Crystal & Space group & Functional & Remark & Bulk modulus [GPa] & measured \\
\hline
Pb$_3$P$_2$Se$_6$ & P$\bar{3}$, trigonal & r2SCAN & - & 37 & - \\
Cu$_3$Sc$_2$InO$_6$ & C2/m, monoclinic & optPBE-vdW & - & 128 & - \\
InGa$_4$AsSb$_4$ & Imm2, orthorhombic & PET-MAD-S 1.6 (machine-learned potential) & - & 50 & - \\
IrIn$_2$BiO$_8$ & Cmmm, orthorhombic & MACE-MPA-0 (machine-learned potential) & not the ground state & 136 & - \\
InGaAl4P6 & P1 & PBEsol & - & 83 & - \\
Mg3Au2Zn2 & Cmmm & PBEsol & - & 81 & - \\
B3AlNAsP2 & Pm & MACE-MPA-0 (machine-learned potential) & - & 125 & - \\
Zr$_2$Pt$_2$SnSi & R3m, rhombohedral & HSE06 & - & 158 & - \\
NaAlP$_2$Se$_6$ & C2, monoclinic & MACE-MPA-0+D3(BJ) (machine-learned potential) & - & 30 & - \\
Ti6CuGa2 & P-62m & PBEsol & - & 133 & - \\
RuIrCo$_3$ & Imm2, orthorhombic & PBEsol & - & 289 & - \\
NaLiPb$_2$S$_3$ & Cm, monoclinic & PBEsol & - & 23 & - \\
Ti$_2$MnFe & P4/mmm, tetragonal & SevenNet-0 (machine-learned potential) & - & 161 & - \\
Fe$_2$Co$_3$Ga & P$\bar{3}$m1, trigonal & PBEsol & - & 214 & - \\
YHOS & P2$_1$/m, monoclinic & PBEsol & - & 74 & - \\
Ti$_2$MoAu & Fm$\bar{3}$m, cubic & PBEsol & - & 185 & - \\
TlHgInBr$_5$Cl & P1, triclinic & PBEsol & doubtful: this method may have relaxed the cell to another structure than the given one & 17 & - \\
Ti2NbPd & P4/mmm & PET-OMat-S (machine-learned potential) & - & 143 & - \\
Ruddlesden-Popper SrSm$_2$Al$_2$O$_7$ & - & PBEsol & - & 176 & bulk modulus = 159.8 GPa (polycrystal, sound velocity) \\
ZrPd5Ag2 & I4/mmm & PBEsol & - & 171 & - \\
FeCoNi$_5$Pt & Immm, orthorhombic & PBEsol & - & 235 & - \\
Ba$_3$NbFe$_2$O$_9$ & P$\bar{3}$m1, trigonal & r2SCAN & doubtful & 161 & - \\
Ca$_6$CoNiMn$_2$O$_{12}$ & R32, rhombohedral & PET-OMat-S+D3(BJ) (machine-learned potential) & not the ground state & 128 & - \\
fluorite-type PtSn$_2$ & Fm$\bar{3}$m, cubic & PBEsol & - & 109 & - \\